| compound | space group | system | experiment | method | remark | computed VBM–CBM gap [eV] |
|---|---|---|---|---|---|---|
| SiSn | P-6m2, No. 187 | - | - | HSE06 | doubtful: the step to a band edge, which was taken from another method's bands, may not hold here | 0.56 |
| As2P5I3 | Cm, No. 8 | - | - | PBE+D3(BJ) | - | 0.00 |
| InGa4As2Sb3 | I-4m2 | +0.8% biaxial strain in the (001) plane | - | PBEsol | - | 0.00 |
| zinc-blende BeSe | F-43m | -1.2% uniaxial strain along [111] | unstrained BeSe (F-43m): band gap 4.2 eV | GW (G0W0 from LDA) | - | 3.44 |
| 4H-silicon carbide | - | +2% uniaxial strain along [0001] | unstrained SiC (4H, P63mc): band gap 3.23 eV (indirect) | HSE06 | - | 3.05 |
| In2Ga2As3F3 | R3, No. 146 | - | - | PBE | - | 0.00 |
| MnP-type NiSi | Pnma | -1.2% uniaxial strain along [001] | unstrained NiSi (Pnma): band gap 0 eV (a metal, no gap) | PBEsol | - | 0.00 |
| tungsten molybdenum sulfide WMoS4 | P-6m2, No. 187 | - | WMoS4 (alloy, P63/mmc): band gap 1.4 eV (photoluminescence at ambient conditions) | GW (G0W0 from LDA) | - | 1.30 |
| cadmium zinc oxide Cd3ZnO4 | P-1, No. 2 | Cm order | Cd3ZnO4 (alloy, Fm-3m): optical gap 2.8 eV | PBE | - | 0.00 |
| cobalt(II) fluoride (CoF2) | P4_2/mnm, No. 136 | - | - | LDA | - | 0.00 |
| AlIn2GaO6 | R3 | - | - | mBJ | - | 3.99 |
| intermetallic Mn3PtZn4 | Cmmm, No. 65 | no spin | - | r²SCAN | - | 0.00 |
| SiC3 | P-4m2 | +4.5% biaxial strain in the (001) plane | - | GW (G0W0 from PBE) | - | 2.51 |
| SbB5P6 | Amm2, No. 38 | on the lattice of AlB5P6 | - | PBE | - | 0.00 |
| cobalt nickel silicide Co2Ni3Si10 | R-3m, No. 166 | - | - | PBE | - | 0.00 |
| cadmium mercury telluride CdHg2Te3 | C2, No. 5 | -0.75% uniaxial strain along [100] | - | HSE06@PBE | - | 0.86 |
| Sn3Si3P8 | P-6, No. 174 | - | - | PBEsol | - | 0.00 |
| cubic boron arsenide | F-43m, No. 216 | +2.25% shear strain between [110] and [001] | unstrained BAs (cubic (zinc blende), F-43m): band gap 1.82 eV (single crystal, 300 K, UV-visible absorption) | GW (G0W0 from PBE) | - | 1.66 |
| intermetallic Ta4NiAl11 | C222, No. 21 | +2% biaxial strain in the (001) plane, other dimensions held | - | LDA | - | 0.00 |
| CrNbSe4 | - | sheet, +2.4% biaxial strain in its plane | - | HSE06 | - | 0.00 |
| Ru4Ge3Si | R3 | - | - | GW (G0W0 from PBE) | doubtful: the step to a band edge, which was taken from another method's bands, may not hold here | 0.26 |
| tin monoxide (SnO) | - | 2D form, +3% uniaxial strain along a shortest lattice vector | - | MS2 | - | 3.13 |
| intermetallic LiCd | Pm-3m, No. 221 | - | - | PBEsol | - | 0.00 |
| silver sulfide (Ag2S) | Cmcm, No. 63 | started as Cmc21 | Ag2S (monoclinic, P21/c): band gap 1.0 eV | HSE06 | - | 2.26 |
| Li3Bi | P63/mmc | - | Li3Bi (Fm-3m): band gap 0.7 eV (thermal gap) | HSE06@PBE | - | 0.83 |
| indium gallium aluminum antimonide InGa2AlSb4 | Pmm2, No. 25 | at 6 GPa | - | PBEsol | - | 0.61 |
| sodium tantalate (NaTaO3) | P4/mbm, No. 127 | at 8 GPa | NaTaO3 (orthorhombic perovskite, Pnma) at ambient pressure: band gap 4.0 eV | HSE06@PBE | - | 4.29 |
| γ-silicon nitride | - | +1.6% biaxial strain in the (110) plane, other dimensions held | unstrained Si3N4 (γ, spinel, Fd-3m): band gap 5.05 eV | HSE06@PBE | - | 4.43 |
| V2SeS | C2/m, No. 12 | - | - | PW91 | - | 0.00 |
| indium gallium arsenide In3Ga2As5 | I-4m2, No. 119 | - | - | optB88-vdW | - | 0.00 |
| Si5GeN8 | Cc | +6.75% shear strain between [001] and [010] | - | HSE06@PBE | - | 5.54 |
| β-gallium selenide | P6_3/mmc, No. 194 | - | band gap 2.0 eV | PBE+D4 | - | 0.85 |